Computed values

L12 Ni3Mn (#221) / MS2 / electronic density of states near the Fermi level (within about 0.2 eV): 0.463 states/eV per atom / spin polarisation of the electronic states near the Fermi level: 10.26 % / largest local spin magnetic moment μ_spin: 3.440 Bohr magnetons; vs experiment: ordered moment 3.5 μB (for Mn, neutron diffraction)
B1 yttrium monosulfide / r²SCAN / electronic density of states near the Fermi level (within about 0.2 eV): 0.435 states/eV per atom / average Fermi velocity: 9.147 10⁵ m/s
SnVS4 (#65) / GGA-PBE / electronic density of states near the Fermi level (within about 0.2 eV): 0.366 states/eV per atom / spin polarisation of the electronic states near the Fermi level: 67.61 % / largest local spin magnetic moment μ_spin: 1.106 Bohr magnetons
AuYO3 (#155) / GGA-PBE / electronic density of states near the Fermi level (within about 0.2 eV): 0.825 states/eV per atom
Pt2GaSb (Pmn21), +1.2% biaxial strain in the (001) plane / WC / electronic density of states near the Fermi level (within about 0.2 eV): 0.273 states/eV per atom / strain energy: 2.710 meV atom⁻¹ / mean in-plane normal stress in the tension-positive convention: 2.006 GPa
Si2CGe (P-4m2) / GGA-PBE / electronic density of states near the Fermi level (within about 0.2 eV): 0.202 states/eV per atom
Hg2AsCl (P3m1) / PW91 / electronic density of states near the Fermi level (within about 0.2 eV): 0.280 states/eV per atom / average Fermi velocity: 6.698 10⁵ m/s
rhombohedral bismuth (#166) / DFT-LDA (remark: doubtful) / electronic density of states near the Fermi level (within about 0.2 eV): 0.062 states/eV per atom